First-principles data

According to optB88-vdW, TaNbSi$_{2}$C$_{4}$ in P3m1 (biaxially strained by -4.5% in the (10-10) plane) (remark: doubtful) has a density of states N(E) averaged over approximately E$_{F}$ ± 0.2 eV of 0.328 states/eV per atom.
According to LDA (VWN), CaMg$_{2}$La in Fm-3m has a density of states N(E) averaged over approximately E$_{F}$ ± 0.2 eV of 1.032 states/eV per atom and an average v$_{F}$ of 3.202 10⁵ m/s.
According to OFR2, MgTaAu2 in I4/mmm has a density of states N(E) averaged over approximately E$_{F}$ ± 0.2 eV of 0.524 states/eV per atom and an average v$_{F}$ of 4.924 10⁵ m/s.
According to HSE06 hybrid DFT, Zr$_{7}$Cr in Cmmm has a density of states N(E) averaged over approximately E$_{F}$ ± 0.2 eV of 0.873 states/eV per atom.
According to WC, FeNi2S4 in C2/m has a density of states N(E) averaged over approximately E$_{F}$ ± 0.2 eV of 0.691 states/eV per atom, a spin polarization around the Fermi energy of -19.73 % and a largest atomic spin magnetic moment of 2.621 μ_B.
At the SCAN level, Heusler TiCo$_{2}$Ge shows a density of states N(E) averaged over approximately E$_{F}$ ± 0.2 eV of 0.202 states/eV per atom, an average v$_{F}$ of 4.476 10⁵ m/s, a spin polarization around the Fermi energy of 99.99 % and a largest atomic spin magnetic moment of 1.188 μ_B.
According to vdW-DF-cx, Au$_{2}$Cu$_{2}$Sn in I4mm (remark: doubtful: it relaxed to a cell whose proportions differ from the given one's by over 8%) has a density of states N(E) averaged over approximately E$_{F}$ ± 0.2 eV of 0.284 states/eV per atom.
According to revTPSS, HfTaB4 in P6/mmm (on the lattice of HfZrB4) has a density of states N(E) averaged over approximately E$_{F}$ ± 0.2 eV of 0.238 states/eV per atom.
According to LDA (VWN), MgIr2Sn2 in P-3m1 (+0.75% biaxial strain in the (11-20) plane) has a density of states N(E) averaged over approximately E$_{F}$ ± 0.2 eV of 0.408 states/eV per atom.
At the AM05 level, IrRu$_{3}$ in P6$_{3}$/mmc (remark: doubtful) shows a density of states N(E) averaged over approximately E$_{F}$ ± 0.2 eV of 0.824 states/eV per atom.
At the BEEF-vdW level, TiMo$_{2}$CN$_{2}$ in P3m1 (remark: doubtful: the cells may be in different spin or electronic states, so their differences needn't come from the stated change) shows a density of states N(E) averaged over approximately E$_{F}$ ± 0.2 eV of 0.349 states/eV per atom.
According to HISS, MoAs2 in C2/m (+1.6% biaxial strain in the (001) plane, other dimensions held) has a density of states N(E) averaged over approximately E$_{F}$ ± 0.2 eV of 0.169 states/eV per atom, a strain energy per atom of 10.26 meV atom⁻¹ and an average in-plane stress (tensile positive) of 6.057 GPa.
At the DFT (PBEsol) level, Ta$_{3}$Ru in Cmcm shows a density of states N(E) averaged over approximately E$_{F}$ ± 0.2 eV of 0.488 states/eV per atom.
At the SCAN+rVV10 level, BaAgAl$_{2}$Si in Imm2 (at the lattice parameters of BaMgAl$_{2}$Si) shows a density of states N(E) averaged over approximately E$_{F}$ ± 0.2 eV of 0.297 states/eV per atom.
According to HISS, WPtCd in P4/nmm has a density of states N(E) averaged over approximately E$_{F}$ ± 0.2 eV of 0.325 states/eV per atom.
According to optB86b-vdW, Ru$_{3}$Pt$_{2}$Ni in P4/mmm has a density of states N(E) averaged over approximately E$_{F}$ ± 0.2 eV of 1.341 states/eV per atom.
At the r2SCAN meta-GGA level, Sr$_{2}$PdGa$_{3}$ in P-6m2 shows a density of states N(E) averaged over approximately E$_{F}$ ± 0.2 eV of 0.613 states/eV per atom, an orientationally averaged unscreened plasma frequency of 4.597 eV, an in-plane Drude plasma frequency of 5.301 eV, a c-axis unscreened plasma energy of 2.680 eV, an orientation-averaged ρλ product of 14.52 10⁻¹⁶ Ω m² and a basal-plane ρλ of 11.70 10⁻¹⁶ Ω m².
According to DFT (PBEsol), Ba$_{3}$Zn$_{2}$ in P-3m1 has a density of states N(E) averaged over approximately E$_{F}$ ± 0.2 eV of 1.163 states/eV per atom, a VRH shear modulus G of 9.93 GPa, a Young's modulus (Voigt–Reuss–Hill average) of 25.16 GPa, an elastic modulus C$_{11}$ of 31.51 GPa, an elastic modulus C$_{12}$ of 11.28 GPa and an elastic modulus C$_{13}$ of 11.22 GPa.
According to r2SCAN meta-GGA, Ni4Au in R-3m (at 4 GPa) has a density of states N(E) averaged over approximately E$_{F}$ ± 0.2 eV of 1.117 states/eV per atom, a spin polarization around the Fermi energy of -74.17 % and a largest atomic spin magnetic moment of 0.842 μ_B.
At the N12 level, AuSbSn in F-43m (remark: doubtful) shows a density of states N(E) averaged over approximately E$_{F}$ ± 0.2 eV of 0.348 states/eV per atom.
At the DFT-LDA level, ZrPt$_{5}$ in Cmmm shows a density of states N(E) averaged over approximately E$_{F}$ ± 0.2 eV of 0.758 states/eV per atom.
At the DFT-LDA level, GaB$_{2}$ in P6/mmm shows a density of states N(E) averaged over approximately E$_{F}$ ± 0.2 eV of 0.159 states/eV per atom and an average v$_{F}$ of 15.71 10⁵ m/s.
At the HSE06 hybrid DFT level, Y$_{2}$CuAu in Fm-3m (at the lattice parameters of Y$_{2}$CuGa) shows a density of states N(E) averaged over approximately E$_{F}$ ± 0.2 eV of 0.451 states/eV per atom and an average v$_{F}$ of 5.818 10⁵ m/s.
According to r2SCAN meta-GGA, B19 TiAu martensite (biaxially strained by -1% in the (100) plane) has a density of states N(E) averaged over approximately E$_{F}$ ± 0.2 eV of 0.731 states/eV per atom, an average v$_{F}$ of 3.678 10⁵ m/s, a spin polarization around the Fermi energy of 16.40 %, a largest atomic spin magnetic moment of 0.979 μ_B, a strain energy per atom of 2.996 meV atom⁻¹ and an average in-plane stress (tensile positive) of -2.958 GPa. Experimentally, unstrained TiAu (orthorhombic Pmma) has an ordered moment of 0.15 μB (for Ti, neutron diffraction).
At the HSE06 hybrid DFT level, Nb$_{2}$MoZn in P4/mmm (under uniaxial strain of -2.25% in the [110] direction, other dimensions fixed) shows a density of states N(E) averaged over approximately E$_{F}$ ± 0.2 eV of 0.305 states/eV per atom, a strain energy per atom of 8.418 meV atom⁻¹ and an axial stress under uniaxial loading (tensile positive) of -7.722 GPa.
According to rVV10, PdPt2Te3Se3 in R3 has a density of states N(E) averaged over approximately E$_{F}$ ± 0.2 eV of 0.416 states/eV per atom.
At the DFT-LDA level, YSc$_{3}$C$_{2}$S$_{2}$ in P3m1 shows a density of states N(E) averaged over approximately E$_{F}$ ± 0.2 eV of 0.078 states/eV per atom.
At the DFT (PBEsol) level, CuAl$_{4}$ in R-3m (at the lattice parameters of AgAl$_{4}$) shows a density of states N(E) averaged over approximately E$_{F}$ ± 0.2 eV of 0.411 states/eV per atom, an orientationally averaged unscreened plasma frequency of 8.958 eV, an in-plane Drude plasma frequency of 9.260 eV, a c-axis unscreened plasma energy of 8.322 eV, an orientation-averaged ρλ product of 7.388 10⁻¹⁶ Ω m² and a basal-plane ρλ of 6.900 10⁻¹⁶ Ω m².
According to r2SCAN meta-GGA, Cu3Ag in Cmmm has a density of states N(E) averaged over approximately E$_{F}$ ± 0.2 eV of 0.283 states/eV per atom and an average v$_{F}$ of 10.30 10⁵ m/s.
According to r2SCAN meta-GGA, BaMgAu$_{2}$In$_{2}$ in P-3m1 has a density of states N(E) averaged over approximately E$_{F}$ ± 0.2 eV of 0.415 states/eV per atom.
At the rev-vdW-DF2 level, Pd$_{2}$InGa in Fm-3m shows a density of states N(E) averaged over approximately E$_{F}$ ± 0.2 eV of 0.348 states/eV per atom and an average v$_{F}$ of 8.932 10⁵ m/s.
According to PBEsol+SOC, FeIr2Rh in I-4m2 (at 2 GPa) has a density of states N(E) averaged over approximately E$_{F}$ ± 0.2 eV of 1.060 states/eV per atom, a largest atomic spin magnetic moment of 2.612 μ_B and a maximum magnitude of the site-projected orbital moment of 0.100 μ_B.